Q: What does DFT-PBEsol give for Li$_2$BaMgP$_2$O$_8$ in P$\bar{3}$m1?
A: The electron band mass is 0.54 m0.

Task: estimate the rigid-ion Morse (force field) result for MgZnO2 in P3m1 (-3% biaxial strain in the (0001) plane).
Answer: volume per atom 11.6 Å^3/atom

Task: estimate the GW (G0W0 from PBE) result for SnSi$_3$O$_8$ in P2/m (uniaxially strained by +1.5% along [001]).
Answer: calculated E$_g$^dir 5.268 eV

Task: estimate the DFT-PBEsol result for Sc2ZrAs2S2 in Pmmm (+1.5% biaxial strain in the (010) plane).
Answer: maximum first-shell As–neighbour separation r$_{max}$ 2.690 Å and out-of-plane strain ε$_⊥$ for the (010) orientation -0.379 %

Task: estimate the HSE06@PBE result for K2NaCl3 in I4/mmm (-3% biaxial strain in the (001) plane, other dimensions held).
Answer: calculated E$_g$^dir 6.342 eV

Task: estimate the DFT (r2SCAN) result for Hf$_4$CoIr$_3$Sb$_4$ in P$\bar{4}$3m (uniaxial ε_[111] = +3%, ε$_⊥$ = 0).
Answer: calculated E$_{gap}$ 1.20 eV

Task: estimate the DFT-PBEsol result for K$_2$PbClF$_6$ in Fm$\bar{3}$m.
Answer: volume per atom 21.2 Å^3/atom

Task: estimate the DFT-PBE result for BaTiO2S in Pm (-2.4% uniaxial strain along [010]).
Answer: maximum first-shell O–neighbour separation r$_{max}$ 1.936 Å and mean transverse normal strain 1.122 %

Q: What does DFT (r2SCAN) give for MgCoNi$_2$C in P4/mmm (applied [100]–[001] shear of +4.5%)?
A: The DOS at E$_F$ is 0.667 states/eV per atom, the strain-induced change in total energy is 5.622 meV atom⁻¹ and the shearing stress is 3.595 GPa.

Q: What does DFT-PBEsol give for Cs3NbAl2Si3 in P-62m (remark: doubtful: it includes the strain energy of another functional's geometry)?
A: The formation energy is 0.32 eV atom⁻¹.

Q: What does r²SCAN+rVV10 give for Cs$_5$Sr$_2$Bi$_3$ in I4/mmm (remark: doubtful: the gap is so narrow that the bands may be inverted)?
A: The m$_h$* (harmonic average over directions) is 0.532 m0.

When Si0.5Ge0.5 (diamond-type random alloy, Fd-3m) is measured, the highest zone-centre phonon is 490 cm⁻¹ (film, 300 K, Raman scattering).
Q: What does DFT-PBE give for SiGe in R$\bar{3}$m (uniaxially strained by -2% along [11$\bar{2}$0]) (remark: without LO-TO splitting)?
A: The highest Γ-point phonon frequency is 460 cm-1.

Task: estimate the PET-OMAD-S (machine-learned potential) result for CuInSn$_2$P$_4$ in I$\bar{4}$.
Answer: bulk modulus B$_0$ 71 GPa

Task: estimate the DFT-PBE result for Ca2NiGe3 in Pnnm.
Answer: net spin moment 0.00 Bohr magnetons per atom

Task: estimate the DFT (LDA) result for Mn$_2$Au in Cmcm.
Answer: net spin moment 0.00 Bohr magnetons per atom

Q: What does DFT-PBEsol give for ScNbGa$_2$Sb$_2$ in Amm2 (biaxially strained by +2.4% in the (001) plane)?
A: The volume per atom is 19.9 Å^3/atom.

Task: estimate the DFT-PBEsol result for TiMoN$_2$ in P6$_3$/mmc (pressurized to 12 GPa).
Answer: lattice parameter a 2.796 Å, unit-cell parameter c 10.98 Å, crystal density 7.671 g/cm³, nearest-neighbor distance averaged over all atoms 2.109 Å, d$_{min}$(Mo–first shell) 2.141 Å and maximum first-shell Mo–neighbour separation r$_{max}$ 2.141 Å

Q: What does PET-OMAD-S (machine-learned potential) give for In2Ga2N3As in Pm (remark: without LO-TO splitting)?
A: The highest Γ-point phonon frequency is 574 cm-1.

Task: estimate the DFT (r2SCAN) result for a two-dimensional crystal of TaWTe$_4$ (+3% in-plane biaxial strain).
Answer: N(E) within ~0.2 eV of E$_F$ 0.559 states/eV per atom

As measured, PbTiO3 (P4mm) has a formation enthalpy of -1195 kJ/mol (298 K).
Q: What does DFT-PBE give for tetragonal perovskite lead titanate?
A: The formation energy is -2.33 eV atom⁻¹.

Q: What does PBE+D3 give for InGa$_5$Se$_4$S$_2$ in Cm?
A: The electron band mass is 0.13 m0.

Q: What does DFT (r2SCAN) give for rhombohedral Al4C3 in R-3m (+4.5% biaxial strain in the (0001) plane)?
A: The electron band mass is 0.30 m0.

Task: estimate the WC result for FeNi$_3$AgAl$_3$ in P4mm.
Answer: formation energy -0.37 eV atom⁻¹

Task: estimate the SCAN result for SnWO$_5$ in Pmn2$_1$ (remark: doubtful: it includes the strain energy of another functional's geometry).
Answer: formation energy -1.94 eV atom⁻¹

Task: estimate the PET-OMAD-S (machine-learned potential) result for Lu3ZrP4 in Pm-3m (remark: without LO-TO splitting).
Answer: highest Γ-point phonon frequency 298 cm-1

Task: estimate the DFT-PBEsol result for Y$_6$NiI$_{10}$ in P$\bar{1}$.
Answer: maximum first-shell Y–neighbour separation r$_{max}$ 2.643 Å

Q: What does PET-MAD-S 1.6 (machine-learned potential) give for InBAl2N4 in P3m1?
A: The volume per atom is 10.5 Å^3/atom.

Q: What does DFT (r2SCAN) give for Co$_3$Si in P6$_3$/mmc (AFM stacking of FM (0001) layers) (remark: doubtful: it includes the strain energy of another functional's geometry)?
A: The E − E(FM start) is 72.16 meV per Co atom.

Q: What does DFT-PBE give for La2ScGaO6 in P4/mmm?
A: The formation energy is -2.99 eV atom⁻¹.

Task: estimate the rev-vdW-DF2 result for Li$_2$AgAl in F$\bar{4}$3m (at the lattice parameters of Li$_2$AgIn).
Answer: bulk modulus B$_0$ 27 GPa

When FeSi0.5Ge0.5 (alloy, cubic FeSi type, P213) is measured, the saturation moment per atom is 0.1 μB (polycrystal, 5 K, spontaneous moment, SQUID magnetometry).
Q: What does WC give for Fe2GeSi in P-6m2?
A: The net spin moment is 0.59 Bohr magnetons per atom.

Q: What does DFT (r2SCAN) give for CdMg$_3$O$_4$ in P3m1?
A: The calculated E$_{gap}$ is 1.60 eV.